Computed values

Cs₂CaCl₄ (space group I4/mmm) was studied in HSEsol, where its V/N equals 34.6 Å³ per atom. Pr₂OSe₂ (space group P2₁/c) was studied in DFT (r2SCAN), where its V/N equals 24.1 Å³ per atom. Experiment gives it a volume of 23.31 Å³/atom (diffraction). Within DFT (r2SCAN), CsAu (space group C2/c) is found to have a V/N of 39.8 Å³ per atom. Measurements on CsAu (Pm-3m) find a volume of 38.60 Å³/atom (293 K, diffraction). Within r2SCAN+rVV10, LuHBr (space group R-3m) is found to have a V/N of 18.6 Å³ per atom. Within r2SCAN+U, Ba₂NiO₃ (space group Cmcm) is found to have a V/N of 17.7 Å³ per atom. AgLa₄BiO₄ (space group Cmmm) was studied in DFT (PBE), where its V/N equals 23.0 Å³ per atom. Within hybrid DFT (HSE06), BaBiO₂I (space group Cmcm) is found to have a V/N of 25.6 Å³ per atom. In the lab, it shows a volume of 24.69 Å³/atom (diffraction). Within r2SCAN+rVV10, PbV2O6 (space group C2/m) is found to have a V/N of 13.7 Å³ per atom. W₃Tc (space group Pm-3n) was studied in DFT (PBE), where its V/N equals 15.9 Å³ per atom. Within DFT (r2SCAN), Na3SrTaO5 (space group P-1) is found to have a V/N of 13.4 Å³ per atom. Within r2SCAN+rVV10, Ca₅Sn₃ (space group P6₃/mcm) is found to have a V/N of 31.8 Å³ per atom. Within DFT (r2SCAN), Lu₂IrO₅ (space group C2/m) is found to have a V/N of 12.7 Å³ per atom.